First-principles data

AgLa (space group Pm-3m); r2SCAN-L; volume 28.0 Å³ per atom [measured: volume 26.58 Å³/atom (diffraction)]
CsMgSbBr$_6$ (space group P312); DFT (r2SCAN); density 3.501 g/cm³; mean distance to the nearest neighbour 2.809 Å; lattice constant a 7.103 Å; lattice constant c 8.233 Å; mean distance from the Mg site to its 6 nearest neighbours 2.689 Å
As2STeSe (space group P2/m); MVS; mean electron effective mass 0.18 electron masses
Zn$_2$GeO$_4$ (space group Imma), fixed Zn$_2$SiO$_4$ cell; DFT (PBEsol); theoretical band gap 1.23 eV [measured: unstrained Zn2GeO4 (R-3): band gap 4.68 eV]